DFT results

According to PBE, an ordered Ga$_{0.75}$Al$_{0.25}$N(11$\bar{2}$0) slab (#156) (4.8 Å thick layer) has a theoretical electronic band gap of 1.3 eV. Measurements on Ga0.75Al0.25N (alloy, P63mc) find a band gap of 3.95 eV (film, 106 nm, 300 K, spectroscopic ellipsometry).
According to r2SCAN+D3(BJ)-ATM, rock-salt scandium mononitride (#225) has a theoretical electronic band gap of 0.3 eV. Measurements on it find a band gap of 0.9 eV.
According to HSE06@PBE, a (100) slab of GaNbO$_4$ (gallium niobate) (#12) (11.9 Å thick layer) has a theoretical electronic band gap of 5.3 eV.
At the LDA level, the (0001) surface of Y2O3 (R-3c) (7.6 Å film) shows a theoretical electronic band gap of 2.8 eV. When bulk Y2O3 (Ia-3) is measured, the band gap is 5.6 eV (approximate).
At the HSEsol level, the (11-20) surface of Mg3ZnO4 (R-3m) (7.5 Å film) shows a theoretical electronic band gap of 2.8 eV.
At the PBEsol level, an ordered Ga$_{0.5}$In$_{0.5}$N(10$\bar{1}$0) slab (#166) (4.5 Å thick layer) shows a theoretical electronic band gap of 0.0 eV. In the lab, Ga0.5In0.5N (alloy, wurtzite, P63mc) shows a band gap of 1.75 eV (film, 295 K, optical absorption).
According to PBEsol, the (110) surface of HfZrN2 (P4/mmm) (4.5 Å film) has a theoretical electronic band gap of 0.0 eV.
At the PBE level, SnGe2 (C2/m) shows a theoretical electronic band gap of 0.0 eV.
According to r2SCAN+D3(BJ), the (100) surface of InAlP2 (P-4m2) (18.0 Å film) has a theoretical electronic band gap of 1.4 eV. In experiments on In0.5Al0.5P (zincblende random alloy, F-43m), the smallest direct gap is 2.6 eV (film, low-temperature optical absorption).
According to optB88-vdW, an ordered Mg$_{0.5}$Zn$_{0.5}$O(010) slab (#8) (6.6 Å thick layer) has a theoretical electronic band gap of 2.3 eV. In experiments on Mg0.5Zn0.5O (alloy), the band gap is 4.5 eV (film).
According to PBE0, SnPbGe2F8 (P1) has a theoretical electronic band gap of 5.6 eV.
According to rev-vdW-DF2, CuFeI4 (P2/m) has a theoretical electronic band gap of 0.0 eV.
At the PBE level, WCrN2 (P3m1) (remark: doubtful) shows a theoretical electronic band gap of 0.0 eV.
According to PBEsol, a PdAu(10$\bar{1}$0) slab (#166) (4.1 Å thick layer) has a theoretical electronic band gap of 0.0 eV.
At the LAK level, Ti$_2$WNbSi$_4$ (#25) shows a theoretical electronic band gap of 0.0 eV.
At the HSEsol level, the (100) surface of CrCS (Pmn21) (4.3 Å film) (remark: doubtful: the run may have ended in a false, metastable or unconverged electronic or spin state) shows a theoretical electronic band gap of 1.1 eV.